At the r2SCAN level, WSiC2 [P3m1, #156] shows a lattice constant a of 3.094 Å and a lattice constant c of 11.11 Å. At the r2SCAN level, Zr2Mo2C3Si [P63mc, #186] shows a lattice constant a of 3.205 Å and a lattice constant c of 23.15 Å. According to PBE+D3(BJ), molybdenum-site iron (Fe_Mo) (next to 6 S) in Mo2S3Se [R3m, #160] (1 out of 8) has a lattice constant a of 3.185 Å, a lattice constant c of 36.15 Å, a mean distance from the doped site to its 6 nearest neighbours of 2.333 Å and a change in volume per atom of -0.648 %. According to PBEsol, MgBi2O6 [Pmn21, #31] has a lattice constant a of 7.847 Å, a lattice constant b of 5.720 Å, a lattice constant c of 5.358 Å, a density of 7.433 g/cm³, a mean distance to the nearest neighbour of 2.087 Å and a mean distance from Mg to its 6 nearest neighbours of 2.131 Å. At the PBEsol level, Si substituting for B (site 6 of 8) in B8N7P [Pm] (12.5% Si) shows a lattice constant a of 4.716 Å, a lattice constant b of 2.684 Å, a lattice constant c of 9.007 Å, a mean distance from the doped site to its 4 nearest neighbours of 1.754 Å and a change in volume per atom of 7.048 %. According to PBEsol, PtNiAl2 [Pmn21] has a lattice constant a of 4.122 Å, a lattice constant b of 5.132 Å and a lattice constant c of 5.145 Å. According to PBE, Pt substituting for Ag (site 1 of 2) in 4H-Ag [P63/mmc] (6.25% Pt) has a lattice constant a of 2.930 Å, a lattice constant c of 9.493 Å, a mean distance from the doped site to its 12 nearest neighbours of 2.911 Å and a change in volume per atom of -1.097 %. According to r2SCAN, ScAlMgO4 [R3m, #160] has a lattice constant a of 3.243 Å, a lattice constant c of 24.82 Å, a density of 3.531 g/cm³, a mean distance to the nearest neighbour of 1.926 Å and a mean distance from Sc to its 6 nearest neighbours of 2.136 Å. According to PBE+D3(BJ), selenium-site iodine (I_Se) (site 3 of 4) in Ta3NbSe8 [P-6m2, #187] (dopant: I, 4.17%) has a lattice constant a of 3.434 Å, a lattice constant c of 24.75 Å, a mean distance from the doped site to its 3 nearest neighbours of 2.814 Å and a change in volume per atom of 1.683 %. At the PBE level, GeSiN2O [Cm, #8] shows a lattice constant a of 5.688 Å, a lattice constant b of 9.200 Å and a lattice constant c of 5.047 Å. At the r2SCAN level, zinc-site indium (In_Zn) (site 1 of 4) in MnZn4Se5 [Cm, #8] (1 out of 12) shows a lattice constant a of 7.032 Å, a lattice constant b of 4.060 Å, a lattice constant c of 16.90 Å, a mean distance from the doped site to its 4 nearest neighbours of 2.724 Å and a change in volume per atom of 2.567 %. According to PBEsol, KNa4CuSb2 [R-3m, #166] has a lattice constant a of 5.338 Å and a lattice constant c of 27.14 Å. According to PBE+D3(BJ), S substituting for Se (site 1 of 3) in WMoSe3Te [P3m1] (1 in 12) has a lattice constant a of 3.322 Å, a lattice constant c of 12.99 Å, a mean distance from the doped site to its 3 nearest neighbours of 2.421 Å and a change in volume per atom of -0.689 %. According to PBE+D3(BJ), InGaSe2 [Cm] has a lattice constant a of 16.41 Å, a lattice constant b of 3.887 Å, a lattice constant c of 6.758 Å, a density of 5.327 g/cm³, a mean distance to the nearest neighbour of 2.514 Å and a β of the conventional cell of 97.91 °. According to PBE, cubic perovskite strontium ferrate(IV) [Pm-3m, #221] has a lattice constant a of 3.861 Å, a density of 5.524 g/cm³, a mean distance to the nearest neighbour of 2.090 Å and a mean distance from Fe to its 6 nearest neighbours of 1.931 Å. Experimentally, it has a = 3.851 Å (cubic perovskite) and a density of 5.488 g/cm³ (perovskite, from unit-cell volume). At the PBE+D3(BJ) level, InGa3Se2S2 [P3m1, #156] shows a lattice constant a of 3.747 Å and a lattice constant c of 15.95 Å. At the PBEsol level, aluminum-site cadmium (Cd_Al) in AgCuAl [Imm2, #44] (dopant: Cd, 11.1%) shows a lattice constant a of 3.005 Å, a lattice constant b of 3.252 Å, a lattice constant c of 8.816 Å, a mean distance from the doped site to its 14 nearest neighbours of 2.857 Å and a change in volume per atom of 1.648 %. According to LDA, Pt3Li3ZnSn [Pmm2, #25] has a lattice constant a of 4.347 Å, a lattice constant b of 5.565 Å, a lattice constant c of 4.754 Å, a density of 11.41 g/cm³, a mean distance to the nearest neighbour of 2.643 Å and a mean distance from Sn to its 12 nearest neighbours of 2.738 Å. According to PBE, carbon-site boron (B_C) in HfZrCN [R3m, #160] (1 out of 7) has a lattice constant a of 3.278 Å, a lattice constant c of 16.09 Å, a mean distance from the doped site to its 6 nearest neighbours of 2.332 Å and a change in volume per atom of 0.824 %. According to PBE, Cu2OSe [P-4m2, #115] has a lattice constant a of 3.252 Å and a lattice constant c of 5.887 Å. At the PBEsol level, Bi substituting for Sb in Th2SbN2 [I4/mmm] (under -2% of biaxial strain in the (001) plane, 1 in 5) shows a lattice constant a of 3.930 Å, a lattice constant c of 13.94 Å, a mean distance from the doped site to its 20 nearest neighbours of 3.821 Å and a change in volume per atom of 0.461 %. According to PBEsol, YSc2InN4 [I-4m2] (under -0.75% of biaxial strain in the (001) plane) has a lattice constant a of 4.591 Å and a lattice constant c of 9.280 Å. At the r2SCAN level, In3Ga4P5As2 [Cm, #8] shows a lattice constant a of 17.62 Å, a lattice constant b of 4.024 Å and a lattice constant c of 9.876 Å. At the r2SCAN level, W3Mo5N8 [Cm] shows a lattice constant a of 10.03 Å, a lattice constant b of 5.719 Å and a lattice constant c of 5.642 Å.